MACE-MPA-0 (machine-learned potential) gives CsCl-type VMn a mean atomic volume of 11.9 A^3/atom. When it is measured, the volume is 12.19 Å³/atom (diffraction).